r2SCAN run on rhombohedral Sr2PdZn (space group R3m) finished: unit cell dimension a = 4.427 Å, unit-cell parameter c = 23.66 Å, mass density = 4.307 g/cm^3, mean nearest-neighbour distance = 2.907 Å, shortest nearest-neighbor distance = 2.556 Å
rVV10 run on CdI2-type SiS2, C_S, 1/48 substitution finished: unit cell dimension a = 3.323 Å, unit-cell parameter c = 5.827 Å, average bond length at the dopant site (3 nearest neighbors) = 1.951 Å, per-atom volume change ΔV/V_0 = -0.469 %
r2SCAN run on trigonal Cs2IrPdO6 (space group P-3m1) (remark: not the ground state) finished: unit cell dimension a = 6.367 Å, unit-cell parameter c = 5.273 Å
r2SCAN run on orthorhombic Fe3CoPtNi3 (space group Pmm2) finished: unit cell dimension a = 3.509 Å, b-axis length = 3.666 Å, unit-cell parameter c = 7.341 Å, mass density = 10.51 g/cm^3, mean nearest-neighbour distance = 2.496 Å, average distance d_avg from Pt to the 12 nearest atoms = 2.586 Å
r2SCAN run on InGeTe3, isolated sheet finished: unit cell dimension a = 7.180 Å, geometric thickness (center to center of the outermost atoms) = 3.796 Å
r2SCAN run on triclinic Y2Mg3Si2 (space group P-1) finished: unit cell dimension a = 4.236 Å, b-axis length = 5.668 Å, unit-cell parameter c = 7.005 Å, mass density = 3.298 g/cm^3, mean nearest-neighbour distance = 2.715 Å, average Si nearest-neighbor distance = 2.398 Å
PBEsol run on monoclinic ordered Sc2Te0.5Se0.5 (space group P21/m), Bi_Sc (11-fold site), 1/16 substitution finished: unit cell dimension a = 6.088 Å, b-axis length = 5.859 Å, unit-cell parameter c = 7.711 Å, average bond length at the dopant site (11 nearest neighbors) = 3.188 Å, per-atom volume change ΔV/V_0 = 3.235 %
r2SCAN run on TiVMo2N4 (space group P-6m2), C substituting for N (next to 3 Mo and 3 V), 1 in 16 finished: unit cell dimension a = 2.826 Å, unit-cell parameter c = 11.05 Å, average bond length at the dopant site (6 nearest neighbors) = 2.111 Å, per-atom volume change ΔV/V_0 = 0.563 %
r2SCAN run on trigonal NiCuAl3 (space group P3m1), Fe_Ni, 25% Fe doping finished: unit cell dimension a = 4.061 Å, unit-cell parameter c = 4.896 Å, average bond length at the dopant site (11 nearest neighbors) = 2.522 Å, per-atom volume change ΔV/V_0 = 0.110 %
r2SCAN run on La2SbTe3 (space group P4/nmm) finished: unit cell dimension a = 4.489 Å, unit-cell parameter c = 19.04 Å
r2SCAN run on trigonal Cd2Hg4STe5 (space group P3m1) finished: unit cell dimension a = 4.577 Å, unit-cell parameter c = 22.37 Å
r2SCAN run on Sn2Ge9Si (space group Cm) finished: unit cell dimension a = 21.37 Å, b-axis length = 4.103 Å, unit-cell parameter c = 7.126 Å
r2SCAN run on tetragonal Ti2NbMo5 (space group I4/mmm), Ta_Nb, 1/4 substitution finished: unit cell dimension a = 6.335 Å, unit-cell parameter c = 6.322 Å, average bond length at the dopant site (8 nearest neighbors) = 2.747 Å, per-atom volume change ΔV/V_0 = 0.013 %
r2SCAN run on monoclinic In2AlPSb2 (space group Cm) finished: unit cell dimension a = 14.47 Å, b-axis length = 4.363 Å, unit-cell parameter c = 12.37 Å
r2SCAN run on monoclinic V2Ti2O7 (space group C2/m), Al_Ti, 1/6 substitution finished: unit cell dimension a = 6.135 Å, b-axis length = 8.491 Å, unit-cell parameter c = 5.073 Å, average bond length at the dopant site (5 nearest neighbors) = 1.837 Å, per-atom volume change ΔV/V_0 = -1.270 %
HSE06 run on monoclinic LiBaBO3 (space group P21/c) finished: unit cell dimension a = 6.516 Å, b-axis length = 7.104 Å, unit-cell parameter c = 7.472 Å, conventional unit-cell parameter β = 118.4 degrees [measured: a = 6.372, b = 7.022 Å (diffraction, on the paper's own axes)]
r2SCAN run on monoclinic La5YAs6 (space group C2/m) finished: unit cell dimension a = 7.522 Å, b-axis length = 13.03 Å, unit-cell parameter c = 7.521 Å
HSE06 run on cubic RhF3 (space group Fd-3m) finished: unit cell dimension a = 10.29 Å
r2SCAN run on hexagonal BaCu2Al3 (space group P6/mmm), Pd_Cu, 1/12 substitution finished: unit cell dimension a = 5.656 Å, unit-cell parameter c = 4.170 Å, average bond length at the dopant site (6 nearest neighbors) = 2.659 Å, per-atom volume change ΔV/V_0 = 0.415 %
r2SCAN run on delta-Pd2Al3 (space group P-3m1), Zr substituting for Al (6-fold site), 5.56% Zr finished: unit cell dimension a = 4.259 Å, unit-cell parameter c = 5.179 Å, average bond length at the dopant site (6 nearest neighbors) = 2.655 Å, per-atom volume change ΔV/V_0 = 2.337 %
PBEsol run on hexagonal Ti2Cr2AlC3 (space group P63/mmc) finished: unit cell dimension a = 2.932 Å, unit-cell parameter c = 22.54 Å
r2SCAN run on cubic ScAuAgGa (space group F-43m) finished: unit cell dimension a = 6.547 Å, mass density = 9.930 g/cm^3, mean nearest-neighbour distance = 2.835 Å, shortest nearest-neighbor distance = 2.835 Å
HSE06 run on wurtzite MgSe (space group P63mc), Co substituting for Mg, 1 in 24 finished: unit cell dimension a = 4.220 Å, unit-cell parameter c = 6.804 Å, average bond length at the dopant site (4 nearest neighbors) = 2.482 Å, per-atom volume change ΔV/V_0 = -0.562 %
r²SCAN+D3(BJ) run on orthorhombic CuSiO3 (space group Pmma), Cl_O (2-fold site), 1/18 substitution (remark: not the ground state) finished: unit cell dimension a = 8.722 Å, b-axis length = 2.883 Å, unit-cell parameter c = 4.771 Å, average bond length at the dopant site (2 nearest neighbors) = 2.181 Å, per-atom volume change ΔV/V_0 = 6.726 %